First-principles data

| compound | space group | case | theory | remark | formation energy [eV/atom] | observed |
|---|---|---|---|---|---|---|
| Si2CGe | Pmn21 | - | PET-OMAD-S (machine-learned potential) | - | 0.12 | - |
| NbMoSn2S8 | Pmm2 | - | PBE+D3(BJ) | - | -0.52 | - |
| TiNbSiGe | Pmmm | - | PET-OMAD-S (machine-learned potential) | - | -0.45 | - |
| HfZr5N6 | P-6m2 | - | SCAN | doubtful: it includes the strain energy of another functional's geometry | -1.96 | - |
| TaZr2Si3C6 | P3m1 | - | GGA-PBE | doubtful: it includes the strain energy of another functional's geometry | -0.06 | - |
| WSbI | P-6m2 | - | GGA-PBE | doubtful: it includes the strain energy of another functional's geometry | 0.58 | - |
| Bi4SeS | P-3m1 | - | MACE-MPA-0 (machine-learned potential) | doubtful: it includes the strain energy of another functional's geometry | -0.18 | - |
| GeZrO4 | Cmmm | - | DFT-LDA | - | -2.85 | - |
| Y2O3 | P6/mmm | starting from the P321 structure | GGA-PBE | - | -3.40 | Y2O3 (C): formation enthalpy -1905.3 kJ/mol (298 K) |
| NbP2 | C2/m | - | GGA-PBE | doubtful: it includes the strain energy of another functional's geometry | -0.69 | - |
| Fe7Co | C2/m | - | GGA-PBE | - | -0.01 | - |
| AgScTa2O7 | P4/mmm | - | GGA-PBEsol | - | -2.34 | - |
| FePtNi2 | Pmma | - | revPBE | - | -0.18 | - |
| NaFe3F10 | I-42m | - | PBE+U | - | -2.55 | - |
| InGaN2 | P3m1 | - | SevenNet-l3i5 (machine-learned potential) | - | -0.16 | - |
| Mg3Zn2Se5 | I4/mmm | - | PBE+D3(BJ) | doubtful: it includes the strain energy of another functional's geometry | -0.93 | - |
| Mo4Co3Ni5Sn4 | P-43m | - | GGA-PBE | - | 0.12 | - |
| GaIn3As4 | R3m | - | DFT-LDA | - | -0.21 | - |
| cubic BaFeO3 | Pm-3m | - | MS2 | doubtful: it includes the strain energy of another functional's geometry | -2.11 | - |
| cubic GeTe | - | - | SevenNet-0 (machine-learned potential) | - | -0.11 | GeTe (R3m): formation enthalpy -49.5 kJ/mol (powder, 298 K) |
| CdHgBe2S4 | P3m1 | - | r2SCAN meta-GGA | - | -0.73 | - |
| Ga2PBr | P3m1 | - | PET-OMat-S (machine-learned potential) | doubtful: it includes the strain energy of another functional's geometry | -0.25 | - |
| PbSnS2 | P-1 | - | PET-OMAD-S (machine-learned potential) | doubtful: it includes the strain energy of another functional's geometry | -0.51 | - |
| Ge2Bi2O5 | P-3m1 | - | rev-vdW-DF2 | - | -0.97 | - |